vdW-DF2 predicts that wurtzite GaN (P63mc) (-1.5% biaxial strain in the (0001) plane) has a strain energy per atom of 6.557 meV/atom and a mean in-plane stress σ∥ (positive = tensile) of -5.577 GPa.

WC predicts that Fe2C (Pnnm, orthorhombic) (+3% biaxial strain in the (100) plane) has a magnetization M of 1.08 Bohr magnetons per atom. Measurements on unstrained Fe2C (ε) find a saturation moment per atom of 1.15 μB.

MACE-MPA-0 (machine-learned potential) gives In2NiCo (P4/mmm, tetragonal) (-1.6% biaxial strain in the (001) plane) a min. optical phonon freq. at Γ (imag. as negative) of 104.4 cm^-1.

LDA gives Au (Fm-3m) a cell volume per atom of 16.6 Å³ per atom. As measured, it has a volume of 16.96 Å³/atom (diffraction).

PBE predicts that TiHfSr2O6 (I4/m, tetragonal) has a cell volume per atom of 13.1 Å³ per atom.

PET-OMat-S (machine-learned potential) gives NbTaCN (P6_3mc, hexagonal) a bulk elastic modulus of 290 GPa.

PBEsol predicts that a two-dimensional crystal of ordered W0.5Mo0.5S2 has a computed direct band gap of 1.714 eV.

PBEsol gives AlF3 (Pm-3m) an arithmetic mean of the Voigt and Reuss shear moduli of 80.32 GPa, a Hill Young's modulus EH of 199.8 GPa, a single-crystal elastic constant C11 of 313.5 GPa, a single-crystal elastic constant C12 of 37.97 GPa and a single-crystal elastic constant C44 of 55.08 GPa.